First-principles data

orthorhombic strontium metavanadate (Cmc2$_1$) was studied in r2SCAN meta-GGA, where its shear modulus equals 33 GPa and its Young's modulus equals 83 GPa. tetragonal Zr$_5$Tl$_3$ (I4/mcm) (no spin) was studied in r2SCAN meta-GGA, where its shear modulus equals 46 GPa and its Young's modulus equals 122 GPa. Within r2SCAN meta-GGA, tetragonal LaRu$_2$Al$_2$B (P4/mmm) is found to have a shear modulus of 98.9 GPa and a Young's modulus of 240 GPa. tetragonal UAu$_2$Si$_2$ (I4/mmm) was studied in r2SCAN meta-GGA, where its shear modulus equals 49.8 GPa and its Young's modulus equals 132 GPa. KGa2 (Imma) was studied in r2SCAN meta-GGA, where its shear modulus equals 16 GPa and its Young's modulus equals 40 GPa. Within DFT (PBE), orthorhombic WMo$_2$Re$_5$ (Cmmm) is found to have a shear modulus of 103 GPa and a Young's modulus of 278 GPa. rhombohedral Gd$_2$ZrPt$_2$ (R-3) was studied in r2SCAN meta-GGA, where its shear modulus equals 19 GPa and its Young's modulus equals 53 GPa. orthorhombic TiPdSi (Pnma) was studied in r2SCAN meta-GGA, where its shear modulus equals 94 GPa and its Young's modulus equals 241 GPa. orthorhombic Ti$_2$MnSi$_6$ (C222) was studied in r2SCAN meta-GGA, where its shear modulus equals 124.2 GPa and its Young's modulus equals 286 GPa. Experiment gives Ni5Al3 (Cmmm) a Young's modulus of 196 GPa. Within r2SCAN meta-GGA, cubic Ni$_5$Al$_3$ (Im-3m) is found to have a shear modulus of 56.4 GPa and a Young's modulus of 154 GPa. Within r2SCAN meta-GGA, triclinic CrTaO$_2$(OH)$_4$ (P1) is found to have a shear modulus of 61.1 GPa and a Young's modulus of 137 GPa. trigonal La$_2$GdNi$_6$ (P-3m1) was studied in r2SCAN meta-GGA, where its shear modulus equals 35.3 GPa and its Young's modulus equals 96 GPa. monoclinic Na$_2$O$_2$·2H$_2$O (C2/m) was studied in r2SCAN+rVV10, where its shear modulus equals 23 GPa and its Young's modulus equals 59 GPa. Within r2SCAN meta-GGA, NdHo3S6 (P21/m) is found to have a shear modulus of 38 GPa and a Young's modulus of 97 GPa. Within r2SCAN meta-GGA, tetragonal MgScS$_2$ (I4$_1$/amd) (no spin) is found to have a shear modulus of 54 GPa and a Young's modulus of 135 GPa. Heusler TmPd2Pb was studied in DFT (PBE), where its shear modulus equals 24.4 GPa and its Young's modulus equals 68 GPa. Within r2SCAN meta-GGA, hexagonal LaEuIn$_4$ (P6$_3$/mmc) is found to have a shear modulus of 27 GPa and a Young's modulus of 66 GPa. Experiment gives ScAl3 (Pm-3m) a shear modulus of 68 GPa (L1_2, 298 K) and a Young's modulus of 166 GPa (295 K). L12 scandium trialuminide was studied in r2SCAN meta-GGA, where its shear modulus equals 80 GPa and its Young's modulus equals 186 GPa. CsCl-type YRh was studied in DFT (PBE), where its shear modulus equals 35 GPa and its Young's modulus equals 95 GPa. Within r2SCAN meta-GGA, orthorhombic V$_2$GaB$_2$ (Pmmn) is found to have a shear modulus of 153 GPa and a Young's modulus of 368 GPa. Within r2SCAN meta-GGA, rhombohedral YAl$_3$C$_3$ (R3m) is found to have a shear modulus of 131 GPa and a Young's modulus of 310 GPa. Within r2SCAN meta-GGA, hexagonal ScIrAs (P-62m) is found to have a shear modulus of 77 GPa and a Young's modulus of 201 GPa. Within r2SCAN meta-GGA, ErFe4P2 (#136) is found to have a shear modulus of 65 GPa and a Young's modulus of 169 GPa. Within r2SCAN meta-GGA, LaCoRuSi2 (I-4m2) is found to have a shear modulus of 83 GPa and a Young's modulus of 204 GPa.